First-principles data

According to PBEsol, the (1 0 0) surface plane of indium copper oxide InCu3O2 (space group #3) (film thickness 9.1 Å) has a theoretical band gap of 0.00 eV.
According to r2SCAN, the (100) surface of Cu3Se2 (space group P-421m) (12.8 Å film) has a theoretical band gap of 0.00 eV.
According to B3LYP, the (1 1 0) surface plane of magnesium zinc oxide MgZn4O5 (space group #139) (film thickness 8.5 Å) has a theoretical band gap of 3.05 eV. When Zn0.8Mg0.2O (alloy, wurtzite, P63mc) is measured, the optical gap is 3.75 eV (film, 300 K, nominal composition, Mg fraction 0.1725 by EDX, Tauc plot of absorption).
At the vdW-DF level, the magnesium cadmium sulfide MgCdS2 (space group #160) shows a theoretical band gap of 2.19 eV.
According to HSE06@PBE, wurtzite ZnSe (space group P63mc) has a theoretical band gap of 2.41 eV. In experiments on it, the band gap is 2.83 eV (wurtzite, 300 K, direct).
According to PBE0@PBE, a two-dimensional (2D) nanosheet of BrGaS (space group #59) (2-layer) has a theoretical band gap of 2.99 eV.
According to PBE0@PBE, Al2AsP (space group #8) has a theoretical band gap of 2.82 eV.
According to HSE06, the (10-10) surface of wurtzite InN (space group P63mc) (15.5 Å film) has a theoretical band gap of 0.78 eV. Experiment gives bulk InN (P63mc) a band gap of 0.7 eV (photoluminescence).
At the PBE+D3 level, the (1 1 0) surface plane of lanthanum monoxide (space group #225) (film thickness 9.0 Å) shows a theoretical band gap of 0.00 eV. Experimentally, bulk LaO (NaCl type, Fm-3m) has a band gap of 0 eV (metallic, no gap).
At the rVV10 level, the (0 0 1) surface plane of monoclinic cobalt diarsenide (film thickness 5.3 Å) shows a theoretical band gap of 0.00 eV. Measurements on bulk CoAs2 (P21/c) find a band gap of 0.35 eV (thermal gap, approximate).
At the HSE06+D3(BJ)-ATM level, the zinc cadmium titanium oxide ZnCdTi2O6 (space group #146) shows a theoretical band gap of 4.77 eV.
At the LDA level, the (0 1 0) surface plane of Pt3S2Se4 (space group #12) (film thickness 22.2 Å) shows a theoretical band gap of 0.00 eV.
According to vdW-DF2, a two-dimensional (2D) nanosheet of GST124 (space group #160) (2-layer) (remark: doubtful: so small a gap may close between the k-points) has a theoretical band gap of 0.04 eV.
According to PBE0+D3(BJ), BaO12Sn2Sr3Zr2 (space group #107) has a theoretical band gap of 5.06 eV.
According to PBE+D3, hexagonal La2O3 (space group P-3m1) has a theoretical band gap of 3.86 eV. When it is measured, the band gap is 5.4 eV (single crystal, optical absorption edge).
At the HSE06 level, the hafnium zirconium sulfide HfZrS4 (space group #10) shows a theoretical band gap of 1.48 eV.
At the r2SCAN+rVV10 level, AgInI4 (space group P2/m) shows a theoretical band gap of 0.75 eV.
At the PBEsol level, the lanthanum platinum bismuth antimonide La4Pt4BiSb3 (space group #215) (remark: doubtful: the gap is so narrow that the bands may be crossed or inverted) shows a theoretical band gap of 0.03 eV.
At the PBE0@PBE level, the gallium aluminum arsenide GaAlAs2 (space group #8) shows a theoretical band gap of 2.45 eV.
At the HSE06@PBE level, a two-dimensional (2D) nanosheet of Ge6S3Se5Sn2 (space group #6) (1L) shows a theoretical band gap of 1.52 eV.
At the HSE06@PBE level, the (100) surface of GeSi5 (space group I-4m2) (5.8 Å film, hydrogen-capped) shows a theoretical band gap of 2.19 eV.
According to rev-vdW-DF2, potassium niobate (space group #221) has a theoretical band gap of 1.46 eV.
At the HSE06@PBE level, the (11-20) surface plane of AsIn3P2 (space group #156) (film thickness 4.2 Å) shows a theoretical band gap of 2.34 eV.
At the SCAN level, W2TiMoSi8 (space group P-1) shows a theoretical band gap of 0.00 eV.